First-principles data

At the PBE level, La$_2$Au$_4$AgPb (R$\bar{3}$m) (biaxial ε$_∥$ = -3%, (10$\bar{1}$0) plane) shows a density of electronic states g(E) within roughly 0.2 eV on either side of the Fermi level of 0.474 states/eV per atom, an energy difference ΔE with respect to the unstrained lattice of 7.331 meV/atom and an avg. in-plane stress (+ = tension) of -1.629 GPa.
At the rVV10 level, zirconium trisulphide (P2$_1$/m) (+2% (001) biaxial strain, out-of-plane dimension fixed) shows a softest optical mode frequency at q = 0 (negative if unstable) of 73.60 cm^-1.
According to r2SCAN, Au$_2$SiP$_2$ (Cmcm) (at 4.5 GPa) has an a-axis length of 3.090 angstrom, a unit cell dimension b of 11.09 angstrom, a cell parameter along the c axis of 11.00 angstrom, a ρ of 8.524 g/cm^3, a mean nearest-neighbour (NN) spacing of 2.269 angstrom and a minimum first-shell coordination distance d$_{min}$ of P of 2.124 angstrom.
At the r2SCAN level, NaLiSiH$_6$ (F$\bar{4}$3m) shows an E$_f$ of -0.13 eV/atom.
At the PET-MAD-S 1.6 (machine-learned potential) level, rock-salt niobium(III) nitride shows a Voigt–Reuss–Hill shear modulus of 74.43 GPa, a Hill-averaged Young's modulus of 203.2 GPa, a second-order elastic constant C$_{11}$ of 560.6 GPa, a second-order elastic constant C$_{12}$ of 96.44 GPa, a second-order elastic constant C$_{44}$ of 26.06 GPa and a ν$_H$ of 0.365. In experiments on NbN (Fm-3m), the shear modulus is 165 GPa (Voigt average of elastic constants measured by neutron scattering), the Young's modulus is 400 GPa (sound velocity), the C11 is 608 GPa (295 K, neutron scattering), the C12 is 134 GPa (295 K, neutron scattering), the C44 is 117 GPa (295 K, neutron scattering) and the Poisson's ratio is 0.26 (sound velocity).
According to r2SCAN, Y$_4$Cr$_3$O$_{12}$ (R$\bar{3}$) has a net magnetic moment μ of 0.32 μB/atom.
According to optB88-vdW, NbWS$_4$ (Cm) (biaxial ε$_∥$ = +1.2%, (100) plane) has a density of electronic states g(E) within roughly 0.2 eV on either side of the Fermi level of 0.450 states/eV per atom.
According to LDA, zinc-blende indium mononitride (uniaxial [111] strain of +2%) has a softest optical mode frequency at q = 0 (negative if unstable) of 459.0 cm^-1.
At the r2SCAN level, rutile VO2 (P42/mnm) (at 5 GPa) shows a V/N of 9.5 Å^3/atom. Measurements on VO2 (P42/mnm) at ambient pressure find a volume of 9.77 Å³/atom (diffraction).
According to revTPSS, CsCu$_2$Br$_3$ (Cmcm) (in the unit cell of CsCu$_2$Cl$_3$) has a theoretical E$_g$ of 1.86 eV. In experiments on unstrained CsCu2Br3 (Cmcm), the optical gap is 3.89 eV (powder, photoluminescence excitation peak at room temperature).
According to WC, cupric selenide (F$\bar{4}$3m) (in the unit cell of CuS) has a density of electronic states g(E) within roughly 0.2 eV on either side of the Fermi level of 0.623 states/eV per atom and a ⟨v$_F$⟩ of 6.567 10⁵ m/s.
At the PBE level, BaSrZn$_2$Ge$_2$ (P$\bar{6}$m2) shows a softest optical mode frequency at q = 0 (negative if unstable) of 62.23 cm^-1.